First-principles data

- Pr2Rh5B4 [Fmmm]: DFT-r2SCAN ΔH$_f$ -0.74 eV atom⁻¹
- Cd$_5$Se$_4$S [P3m1], substitutional bismuth impurity at the sulfur site (BiS): the study of a defect (r2SCAN+rVV10, against HSE06's band edges) mid-gap defect formation energy in the most favourable chemical-potential limit 1.35 eV
- cobalt tellurite (CoTeO$_3$) [Pnma], (0 0 1) facet: r2SCAN+U+rVV10 surface energy σ 0.58 J/m²
- AlZr$_6$N$_4$ [P6$_3$/mmc]: DFT-r2SCAN shear elastic modulus 118 GPa, Young's modulus 291 GPa
- Zr$_4$CuGe [I422], (1 1 1) facet: DFT-r2SCAN work function 3.74 eV
- LiBiSi$_2$O$_6$ [C2/c]: DD-r2SCANH with spin-orbit coupling smallest vertical gap relative to the band gap E$_g$, both from DD-r2SCANH 0.23 eV
- Mg$_3$MnO$_4$ [I4/mmm]: a search for hops corrected in HSE06 (with a learned potential, which alone relaxed some or all structures) HSE06 migration barrier of interstitial Cu along the lowest-energy path 0.26 eV
- ZrAl2Ge [I4/mmm]: RPA on RPBE's orbitals, for r2SCAN's lowest face RPA surface energy 1.24 J/m²
- YFe$_5$Al$_7$ [Imm2]: DFT-r2SCAN ΔH$_f$ -0.36 eV atom⁻¹
- Li$_{10}$SiP$_2$S$_{12}$ [P1]: DFT-r2SCAN electron effective mass m* 0.81 m0
- Gd$_2$Tl$_3$Sn$_3$ [Pmmm], (0 0 1) facet: RPBE (remark: on the GdSn side of (001), next to Gd and Sn) RPBE activation energy for H$_2$ dissociation from the gas phase 0.74 eV, E$_{TS}$ for H$_2$ dissociation in RPBE 0.74 eV
- lanthanum copper oxyselenide (LaCuOSe) [P4/nmm]: DFT-r2SCAN ion-clamped dielectric constant (r²SCAN) 7.14
- CuGa$_5$Te$_8$ [P$\bar{4}$2m]: r2SCAN+rVV10 compression modulus 39 GPa
- Hg$_4$MnAl$_2$Te$_8$ [I$\bar{4}$m2]: r2SCAN+rVV10 volume 32.7 Å3/atom
- Zr$_2$Mo$_2$C$_3$ [C2/m]: DFT-PBEsol compression modulus 216 GPa
- Cu$_3$PSe$_2$S$_2$ [Pmn2$_1$], substitutional scandium impurity at the copper site (ScCu): r2SCAN, against HSE06's band edges depth of the donor charge transition level from the CBM 1.02 eV, defect acceptor level above the valence band edge 1.25 eV, ionisation energy of the defect's deepest level with respect to the closer band edge 0.55 eV
- B1 cesium iodide, (1 0 0) facet: the study of adsorption in HSE06 (starting from r2SCAN+rVV10's structures) CO adsorption energy (HSE06) -0.06 eV
- Sc3TiO [Pm-3m]: r2SCAN+rVV10 mass per unit volume 3.71 g/cm3, energy above the convex hull of competing phases 53 meV atom⁻¹, cohesive energy E$_c$ 5.34 eV atom⁻¹, density of states at the Fermi level 0.75 per eV per atom
- GaBi [P4/nmm], (001) surface: r2SCAN+rVV10 surface energy σ 0.24 J/m²
- chalcopyrite zinc germanium phosphide [I$\bar{4}$2d]: DFT-r2SCAN compression modulus 84 GPa; vs lab value: bulk modulus = 79 GPa (energy-dispersive x-ray diffraction in a diamond anvil cell)
- Sr3WO6 [P21/c]: r2SCANh magnetic moment per atom 0.00 μB/atom
- MgGa$_2$SiN$_4$ [Pmn2$_1$]: DFT-r2SCAN calculated energy gap 3.58 eV
- V3GeC [Cmcm]: DFT-PBEsol mass per unit volume 6.74 g/cm3, energy above the convex hull of competing phases -8 meV atom⁻¹, density of states at the Fermi level 0.61 per eV per atom
- LiNi$_2$Ga [I4/mmm]: DFT-r2SCAN ΔH$_f$ -0.31 eV atom⁻¹
- Sc2AlSi2 [P4/mbm], (201) surface: DFT-r2SCAN work function 4.04 eV
- UZr$_4$N$_5$ [I4/m]: DFT-r2SCAN compression modulus 229 GPa
- Nb3Cu2 [I4/mmm], (112) surface: DFT-r2SCAN surface energy σ 2.24 J/m²
- Ta2Fe7 [Fmmm], (133) surface: DFT-r2SCAN surface energy σ 2.69 J/m²
- CuGe$_2$P$_3$ [Cc], (0 1 0) facet: band alignment (HSE06, as a correction to r2SCAN+rVV10) height of the HSE06 conduction band edge above the water reduction level at pH 7 -0.29 eV, band-edge overpotential for oxygen evolution χ(O₂) at pH 7 (HSE06) -0.28 eV, min(HER margin, OER margin) at pH = 7 (HSE06, most stable surface) -0.29 eV
- Zr$_8$Nb$_7$PdC$_{16}$ [P$\bar{1}$]: DFT-r2SCAN ΔH$_f$ -0.69 eV atom⁻¹
- Cu$_8$Cd$_3$ZrSn$_4$Te$_8$Se$_8$ [Imm2]: r2SCAN+rVV10 mass per unit volume 5.87 g/cm3, energy above the convex hull of competing phases 108 meV atom⁻¹, cohesive energy E$_c$ 3.41 eV atom⁻¹, density of states at the Fermi level 0.22 per eV per atom
- Mn$_3$FeGa$_2$ [Cm]: DFT-r2SCAN shear elastic modulus 50 GPa, Young's modulus 127 GPa